PBEsol run on hexagonal NiSr (space group P6₃/mmc, no. 194), in the unit cell of BaNi finished: largest local spin magnetic moment μ_spin = 0.024 μ_B
r2SCAN run on trigonal Pt₂Ni₃Co (space group P3m1, no. 156) (remark: without LO-TO splitting) finished: highest Γ-point phonon frequency = 278 cm-1
PBEsol run on monoclinic lithium triniobate (space group Cm, no. 8) finished: calculated band gap = 2.40 eV; vs lab value: LiNb3O8 (P21/c): band gap = 3.76 eV (powder, diffuse reflectance)
HSE06 run on tetragonal GaRh₂BaAs (space group I4mm, no. 107), biaxial ε_∥ = +1%, (100) plane finished: density of states N(E) averaged over approximately E_F ± 0.2 eV = 0.203 states/eV per atom, E_strain = 1.669 meV/atom, ⟨σ_∥⟩ (tension positive) = 1.232 GPa
Hartree-Fock run on trigonal Cu₂Mg₂Ba₃P₄ (space group P3̄m1, no. 164) finished: volume per atom = 27.2 Å^3/atom
r²SCAN+D3(BJ)-ATM run on triclinic NbOIBr (space group P1, no. 1) finished: energy of mixing ΔE_mix (reference states: NbOBr₂ and NbOI₂, both in space group C2) = 4.738 meV/atom
HSE06 run on tetragonal TaTiSb (space group I4/mmm, no. 139) finished: calculated band gap = 0.00 eV
HSE06 run on quaternary Heusler SnNiCoMn, +1% equibiaxial strain in (001), other strain components zero (remark: without LO-TO splitting) finished: highest Γ-point phonon frequency = 223 cm-1